Computed values

La₂CoMnO₆ (C2/m) by r2SCAN meta-GGA → magnetization M 0.60 μB per atom; vs measured: La2CoMnO6 (P21/c): saturation moment per atom = 0.568 μB (powder, 5 K, vibrating-sample magnetometry at 5 T)
Ruddlesden-Popper Ba₂PbO₄ by HSE06 hybrid DFT → magnetization M 0.00 μB per atom
Ba5Hf5Ge2S19 (P21) by r2SCAN+rVV10 → magnetization M 0.00 μB per atom
CaCdS2 (P4/mmm) by HSE06 hybrid DFT → magnetization M 0.00 μB per atom
SrRhHgH (P6̄m2) by DFT (PBEsol) → magnetization M 0.00 μB per atom
CaMg₂Cd₂ (P4/mbm) by DFT (PBE) → magnetization M 0.00 μB per atom
BaGa₂Te₄ (I422) by r2SCAN+rVV10 → magnetization M 0.00 μB per atom
In₂TeSe₄ (I4/m) by r2SCAN+rVV10 → magnetization M 0.00 μB per atom
ZrCo2B2 (I4/mmm) by r2SCAN meta-GGA → magnetization M 0.00 μB per atom
monoclinic ThC₂ by vdW-DF3-opt2 → magnetization M 0.00 μB per atom
TlAlMo₂O₈ (P3̄m1) by DFT (PBEsol) → magnetization M 0.00 μB per atom
TlSnVO₄ (R3m) by r2SCAN+rVV10 → magnetization M 0.00 μB per atom